With r2SCAN+rVV10, we obtain for the (102) surface of MgCd3Te4 [I-42m] (ending in MgCd3Te4 over MgCd3Te4) a tensile surface stress averaged over directions of 0.3 N/m.

With r2SCAN+rVV10, we obtain for SnI2 (001) [C2/m] (outermost layer I, subsurface Sn, from the bulk band edges) an ionization potential of 5.63 eV. Experimentally, SnI2 (C2/m) has an ionisation energy of 5.64 eV (film, UPS).

With r2SCAN with HSE06 band edges, we obtain for a vacancy on the O sublattice (VO) in ordered Hf0.75Zr0.25O2 [P1] (Wyck. 1a, frac. coords. 0.34 0.64 0.6) (remark: further charges may be stable) a unpaired electrons (charge +2) of 0.00, a unpaired electrons (charge +1) of 1 and a unpaired electrons (charge 0) of 0.00.

With r2SCAN with HSE06 band edges, we obtain for antisite S on the Cd sublattice (SCd) in CdBeS2 [Pna2_1] a transition level above valence band (+2/+1) of 0.18 eV, a transition level below conduction band (+2/+1) of 3.41 eV, a transition level above valence band (+1/0) of 0.97 eV, a transition level below conduction band (+1/0) of 2.62 eV, a transition level above valence band (0/-1) of 1.92 eV and a transition level below conduction band (0/-1) of 1.67 eV.

Calculations on Al interstitial migration in diamond-cubic Si (1+ charge state) with HSE06 yield a migration barrier (at least along [1 0 -1]) of 1.31 eV.

Calculations on interstitial K (K_i) in K3BAs2 [C2/c] with HSE06 yield a transition level above valence band (+1/0) of 1.96 eV and a transition level below conduction band (+1/0) of 0.14 eV.

With r2SCAN with HSE06 band edges, we obtain for Pm on Zn's site in ZnGa2SiAs4 [I-42m] (remark: 4f levels left out) a transition level above valence band (+1/0) of 1.62 eV and a transition level below conduction band (+1/0) of 0.06 eV.

With HSE06, we obtain for the Ga-Sn pair (GaSi–SnSi) in low quartz (SiO2) (remark: some electrons of Ga_Si–Sn_Si(-2) may be the host's own) a binding energy (positive if they attract) (Fermi level at the conduction band's bottom) of -1.02 eV.

With r2SCAN+rVV10, we obtain for the (010) surface of Sr2ZrTe4 [Pbam] (ending in Te over Zr, from the bulk band edges) an ionization potential of 5.36 eV.

With HSE06, we obtain for the As-F pair (AsGe–FO) in rutile GeO2 [P4_2/mnm] a net spin moment (charge +2) of 0 μB and a net spin moment (charge 0) of 0 μB.

With r2SCAN+rVV10, we obtain for ordered Mg0.2Hg0.8S (001) [I-4m2] (outermost layer half a plane of Hg, subsurface S, Hg, S, Hg, S and Hg and, on the other side, outermost layer half a plane of Hg, subsurface S and Mg) a mean surface energy of 0.34 J/m² and a mean tensile surface stress averaged over directions of 0.1 N/m.

Calculations on the (001) surface of La2Te [I4/mmm] (ending in La over Te) with r2SCAN+rVV10 yield a tensile surface stress averaged over directions of -1.0 N/m.

Calculations on skutterudite IrP3 (310) (outermost layer P, subsurface 2 P, 2 P (out of 3 P) and 2 Ir, from the bulk band edges) with HSE06 yield an electron affinity of 3.98 eV.

With HSE06, we obtain for the N-Y pair (NO–YSn) in alpha-SnO (remark: N_O–Y_Sn(0) has rearranged away from the named sites) a binding energy (positive if they attract) (Fermi level at the valence band's top) of 0.12 eV, a binding energy (positive if they attract) (Fermi level at mid-gap) of 0.12 eV, a binding energy (positive if they attract) (Fermi level at the conduction band's bottom) of 0.12 eV and a binding energy (positive if they attract) (between neutral defects) of 0.74 eV.

With r²SCAN, we obtain for the (0001) surface of CoNb3S6 [P6322] (ending in half a plane of Co over 3 S) a surface energy of 0.58 J/m².

With r²SCAN, we obtain for Ag3AuF12 [P-1] a volume of 14.4 Å³ per atom.

Calculations on ThPtIn (10-10) [P-62m] (outermost layer Th, subsurface Pt) with r²SCAN yield a tensile surface stress averaged over directions of 1.7 N/m.

Calculations on calcium-ferrite-type CaGa2O4 (001) [Pnma] (outermost layer O, subsurface O and 2 Ga, from the bulk band edges) with HSE06 yield an ionization potential of 6.28 eV.

Calculations on O vacancy in Rb2Cd(SeO3)2 [R-3m] with r2SCAN with HSE06 band edges yield a transition level above valence band (-1/-2) of 4.69 eV and a transition level below conduction band (-1/-2) of 0.76 eV.

With r2SCAN+rVV10, we obtain for the (001) surface of Ag2CdSiTe4 [I-42m] (ending in half a plane of Ag over 2 Te) a tensile surface stress averaged over directions of 0.2 N/m.

With r2SCAN with HSE06 band edges, we obtain for antisite Zn on the S sublattice (ZnS) in ordered Mg0.2Zn0.8S [P3m1] (1b position, fractional coordinates 1/3, 2/3, 0.82) a transition level above valence band (-1/-2) of 3.45 eV and a transition level below conduction band (-1/-2) of 0.00 eV.

With r²SCAN, we obtain for LiBeP (100) [P4/nmm] (outermost layer LiBeP, subsurface LiBeP) a tensile surface stress averaged over directions of 0.3 N/m.

Calculations on Te on the Sb site (TeSb) in Sb2S3 [C2/m] (4i site, fractional coordinates 0.13, 0, 0.49, growth regime where this defect forms most readily) with r2SCAN+rVV10 with HSE06 band edges yield a formation energy with Fermi level in mid gap of 0.76 eV.

Calculations on a vacancy on the O sublattice (VO) in ordered Ga0.5Al1.5O3 [P-1] (2i site, fractional coordinates 0.12, 0.83, 0.67, growth regime where this defect forms most readily) with r2SCAN with HSE06 band edges (remark: further charges may be stable) yield a formation energy with Fermi level at valence band top (charge +2) of -3.49 eV, a formation energy with Fermi level at valence band top (charge +1) of -0.65 eV and a formation energy with Fermi level at valence band top (charge 0) of 2.08 eV.

Calculations on Ni on the Si site (NiSi) in sinoite (Si2ON2) with HSE06 (remark: further charges may be stable) yield a transition level above valence band (+1/0) of 0.46 eV, a transition level below conduction band (+1/0) of 6.13 eV, a transition level above valence band (0/-1) of 1.10 eV, a transition level below conduction band (0/-1) of 5.48 eV, a transition level above valence band (-1/-2) of 3.34 eV and a transition level below conduction band (-1/-2) of 3.25 eV.

With HSE06, we obtain for Zn vacancy in CuZn2AlSe4 [I-42m] (remark: further charges may be stable) a transition level above valence band (-1/-2) of 0.73 eV and a transition level below conduction band (-1/-2) of 1.50 eV.

Calculations on the (001) surface of KNaPrNbO5 [P4/nmm] (ending in half a plane of K over O, from the bulk band edges) with HSE06 (remark: 4f levels left out) yield an electron affinity of 0.33 eV.

With r2SCAN+rVV10, we obtain for C22H34Co2N2O20 (100) [P-1] (outermost layer O (out of CO), subsurface half a plane of H, O, CO, half a plane of H, H, C (out of CO) and C) a tensile surface stress averaged over directions of 0.1 N/m.

Calculations on C12H8N4S4Zn (010) [C2/c] (outermost layer 2 S (out of C2H2S2), subsurface 2 C (out of C2H2), 2 N (out of ZnN2), 2 S, Zn (out of ZnN2), 2 H, 2 H (out of C2H2), 2 C, 2 C, 2 N, 2 C, C2H2 (out of C2H2S2) and 2 H, from the bulk band edges) with r2SCAN+rVV10 yield an ionization potential of 7.07 eV.

Calculations on a vacancy on the Mg sublattice (VMg) in MgSeO3 [Pnma] (defect formation energy minimized over growth conditions) with r2SCAN with HSE06 band edges yield a formation energy with Fermi level in mid gap of 0.13 eV.

With r2SCAN+rVV10, we obtain for BaSr3Pd [Cmmm] an exfoliation energy of 59.9 meV/Å², an exfoliation energy of 447 meV/atom, a layer states at Fermi level of 0.42 per eV per atom, a layer work function of 2.45 eV and a layer thickness between outermost nuclei of 6.16 Å.

With r2SCAN with HSE06 band edges, we obtain for a vacancy on the Sb sublattice (VSb) in Ti2Pd2AlSb [I-42d] (defect formation energy minimized over growth conditions) a formation energy with Fermi level at valence band top (charge +1) of 2.99 eV, a formation energy with Fermi level at valence band top (charge 0) of 3.52 eV, a formation energy with Fermi level at valence band top (charge -1) of 4.18 eV, a formation energy with Fermi level at valence band top (charge -2) of 4.97 eV and a formation energy with Fermi level at valence band top (charge -3) of 6.09 eV.